Computed values

* cubic BiF3 (Fm-3m, cubic), started as P-43m: DFT-LDA formation energy -2.33 eV per atom [expt.: formation enthalpy = -904 kJ/mol (cubic)]
* trigonal TaW2SnSe3S5 (P3m1, trigonal), +0.8% biaxial strain in the (0001) plane: PBE+D3(BJ) volume 20.0 Å³ per atom
* orthorhombic ordered AlTe0.5S0.5 (Fmmm, orthorhombic), at 1 GPa: r2SCAN meta-GGA lattice constant a 6.234 Å, lattice constant b 11.04 Å, lattice constant c 11.53 Å, density 3.577 g/cm³, mean distance to the nearest neighbour 2.559 Å, shortest distance from S to its first shell of neighbours 2.249 Å
* tetragonal LaLuAl2O6 (I-42m, tetragonal): DFT (PBEsol) hole mass (harmonic mean over directions) 1.081 m_e
* tetragonal ordered Ge0.25Si0.75 (P-4m2, tetragonal), +1.2% biaxial strain in the (100) plane: PET-OMAD-S (machine-learned potential) energy relative to the unstrained cell 3.165 meV/atom, mean in-plane stress, positive in tension 2.039 GPa
* CaF2-type NiSi2, -0.8% uniaxial strain along [001]: LDA (VWN) calculated band gap 0.00 eV
* ZnBi2Te4, sheet: DFT (PBE) mean distance to the nearest neighbour 3.004 Å, height between the outermost atoms 10.83 Å, lattice constant a 4.346 Å, mean distance from the Zn site to its 6 nearest neighbours 2.934 Å
* Si2N2O (Imm2): DFT (PBEsol) bulk modulus 115 GPa
* rhombohedral Hf3Ge3N8 (R3, rhombohedral): r2SCAN+rVV10 volume 13.2 Å³ per atom
* trigonal ScCuS2 (P3m1, trigonal): PBEsol0 calculated smallest direct gap 3.337 eV [expt.: smallest direct gap = 2.3 eV (optical absorption)]
* fluorite-type AuIn2: r2SCAN+D4 volume 23.4 Å³ per atom [expt.: volume = 22.91 Å³/atom (diffraction)]
* trigonal HgZn2O3 (P3m1, trigonal): DFT (PBE) volume 14.1 Å³ per atom
* rhombohedral ordered InP0.8As0.2 (R3m, rhombohedral), +2.25% shear strain between [0001] and [1-100]: DFT (PBEsol) (remark: doubtful: the gap is so narrow that the bands may be inverted) mean electron effective mass 0.03 electron masses
* CuAl3 (R-3m): DFT (PBE) density of states within about 0.2 eV of the Fermi level 0.361 states/eV per atom
* trigonal ordered Ga0.5Al0.5N (P3m1, trigonal): GW (G0W0 from PBE) calculated smallest direct gap 4.258 eV
* KScO2 (R-3m), +1.5% uniaxial strain along [1-100]: PET-MAD-S 1.6 (machine-learned potential) (remark: without LO-TO splitting) highest zone-center phonon frequency 512 cm⁻¹
* tetragonal Hf2ZrSnS8 (I-42m, tetragonal): r2SCAN meta-GGA density 5.467 g/cm³, mean distance to the nearest neighbour 2.484 Å, lattice constant a 6.189 Å, lattice constant c 13.06 Å, mean distance from the S site to its 2 nearest neighbours 2.527 Å
* orthorhombic Cu5AgSn2 (Pmm2, orthorhombic): DFT (PBE) calculated band gap 0.00 eV
* orthorhombic WMoO5 (Amm2, orthorhombic), +3.6% biaxial strain in the (001) plane, other dimensions held: r2SCAN meta-GGA mean distance to the nearest neighbour 1.941 Å, shortest distance from O to its first shell of neighbours 1.842 Å, longest distance from O to its first shell of neighbours 2.505 Å
* trigonal ordered InTe0.25Se0.25S0.5 (P3m1, trigonal): PET-MAD-S 1.6+D3(BJ) (machine-learned potential) (remark: without LO-TO splitting) highest zone-center phonon frequency 270 cm⁻¹
* monoclinic Ge2Sb2Se2Te3 (Cm, monoclinic): rev-vdW-DF2 (remark: doubtful: it includes the strain energy of another functional's geometry) formation energy -0.11 eV per atom
* tetragonal ordered SrZr0.5Ti0.5O3 (I4/m, tetragonal), at 8 GPa: DFT (PBE) change in volume -4.582 %
* tetragonal LaBiAl2O6 (I-42m, tetragonal): revPBE hole mass (harmonic mean over directions) 1.259 m_e
* W4GaAlC2 (P-6m2): MACE-MPA-0 (machine-learned potential) volume 13.2 Å³ per atom
* cubic GaBi (Pm-3m, cubic): MACE-MPA-0 (machine-learned potential) formation energy 0.09 eV per atom
* Ni2PAsSe6 (Cm): MACE-MPA-0 (machine-learned potential) (remark: doubtful: it includes the strain energy of another functional's geometry) formation energy -0.12 eV per atom
* tetragonal PF4Br (P4/nmm, tetragonal), on the lattice of PF4I: DFT (PBE) calculated smallest direct gap 1.960 eV
* PbSb2Se2Te2, two-dimensional structure: DFT (PBE) (remark: doubtful) ionization potential 5.46 eV
* monoclinic ordered ZrSe1.5S0.5 (Cm, monoclinic), +1% biaxial strain in the (100) plane, other dimensions held: DFT-LDA energy relative to the unstrained cell 2.239 meV/atom, mean in-plane stress, positive in tension 1.522 GPa
* ZrMoGeSi3 (Amm2): DFT (PBE) density of states within about 0.2 eV of the Fermi level 0.393 states/eV per atom
* tetragonal GeZrO4 (P-4m2, tetragonal): DFT (PBE) formation energy -2.29 eV per atom
* PbCl2, two-dimensional structure: HSE06@PBE calculated band gap 3.96 eV